First-principles data

Compound	Space group	System	Functional	Remark	Result	lab value
Bi3InSe6 (110)	Cmc2_1, orthorhombic	8.9 Å film	GGA-PBEsol	-	CBM depth below vacuum 4.63 eV	-
Sr6Zn5Al (010)	Cmmm, orthorhombic	16.2 Å film	r²SCAN	-	specific surface energy 0.57 J/m2	-
perovskite lanthanum yttriate	-	-	OFR2	doubtful: it includes the strain energy of another functional's geometry	ΔE_f -3.62 eV per atom	-
orthorhombic ZnSiN2	Pna21	Mo substituting for Si, 1 in 8	HSE	-	theoretical maximum bandgap in the neighbourhood of the Fermi energy 2.217 eV; theoretical energy of the lowest unoccupied state relative to the highest occupied state 2.217 eV; cell spin magnetic moment 2 μB; largest local magnetic moment (spin contribution) 1.135 μB	-
AgAlS2	R-3m	-	GGA-PBEsol	-	atomic volume 19.3 Å³/atom	AgAlS2 (P3m1): volume = 18.14 Å³/atom (diffraction)
Ca3Al3Si2NbO14	P321, trigonal	point defect Ge(Al), 1 in 6	optB88-vdW	doubtful	cell spin magnetic moment 0.000 μB; largest local magnetic moment (spin contribution) 0.000 μB	-
hR24-tungsten triboride (10-10)	-	7.5 Å film	WC	doubtful: it includes the strain energy of another functional's geometry	specific surface energy 3.82 J/m2	-
Sc3PdAg3O8	C2/m	Cd substituting for Ag (site 2 of 2), 1 in 6	HSE	doubtful: the cells may differ in a second way, such as a distortion that only some of them made, so their differences needn't come from the stated change	substitution energy E_sub -0.34 eV	-
PdPbF6	R-3, rhombohedral	point defect Br(F), 1 in 24	HSE	-	theoretical maximum bandgap in the neighbourhood of the Fermi energy 2.891 eV; theoretical energy of the lowest unoccupied state relative to the highest occupied state 2.891 eV	-
Ba2Zr3O8 (110)	C2/m, monoclinic	17.2 Å film	HSE	-	ionisation energy 5.96 eV	-
YBiO3	R3c, rhombohedral	-	MACE-MPA-0+D3(BJ) (machine-learned potential)	-	ΔE_f -2.60 eV per atom	-
V3WRu2	-	(010) film, about 13 Å thick ({110} on the underlying cubic axes)	GGA-PBEsol	-	unit-cell edge length a 4.236 Å; unit cell dimension b 5.997 Å; mean nearest-neighbour (NN) spacing 2.528 Å; out-of-plane distance between the outermost atoms 10.56 Å	-